HoSF (P4/nmm): theory against experiment

Lattice constant c. Calculations give 6.74 Å with DFT-PBEsol. In the lab it is 6.819 Å (single crystal, 293 K, single-crystal X-ray diffraction) and 6.79 Å (α (PbFCl type), X-ray powder diffraction).

Volume. Calculations give 16.15 Å³/atom with DFT-PBE, 16.18 Å³/atom with SevenNet-0 (machine-learned potential), 15.89 Å³/atom with DFT-r2SCAN and 15.68 Å³/atom with DFT-PBEsol. Experiment gives 16.11 Å³/atom (diffraction).

Lattice constant a. Calculations give 3.737 Å with DFT-PBEsol. Measurements give 3.76 Å (α (PbFCl type), X-ray powder diffraction) and 3.765 Å (single crystal, 293 K, single-crystal X-ray diffraction).

Density. Calculations give 7.4 g/cm³ with DFT-PBE, 7.623 g/cm³ with DFT-PBEsol and 7.52 g/cm³ with DFT-r2SCAN. Experiment gives 7.46 g/cm³ (tetragonal PbFCl type, X-ray density).